| formula | symmetry | case | theory | atomic volume [Å³/atom] | lab value |
|---|---|---|---|---|---|
| CuS2Sb | Pnma, #62 | - | PET-OMAD-S+D3(BJ) (machine-learned potential) | 19.1 | volume = 20.70 Å³/atom (diffraction) |
| ordered RuCoZnSi0.5Ge0.5 | P-4m2, #115 | - | GGA-PBEsol | 12.0 | - |
| ordered ZrGe0.5Si0.5Se4 | Pmmm, #47 | - | MACE-MPA-0 (machine-learned potential) | 25.2 | - |
| As4B3In | P-43m, #215 | - | r²SCAN | 17.2 | - |
| Hf3O8Sn | P3m1, #156 | -1% biaxial strain in the (10-10) plane | GGA-PBEsol | 29.4 | - |
| O4TiV | I-4m2, #119 | - | PET-OMat-S (machine-learned potential) | 11.6 | - |
| ordered Sc0.625In0.375N | Pmm2, #25 | +2.4% uniaxial strain along [010] | PET-OMat-S (machine-learned potential) | 12.2 | - |
| C3Ge2PbSi4 | R3m, #160 | at 6 GPa | GFN1-xTB (tight binding) | 15.3 | - |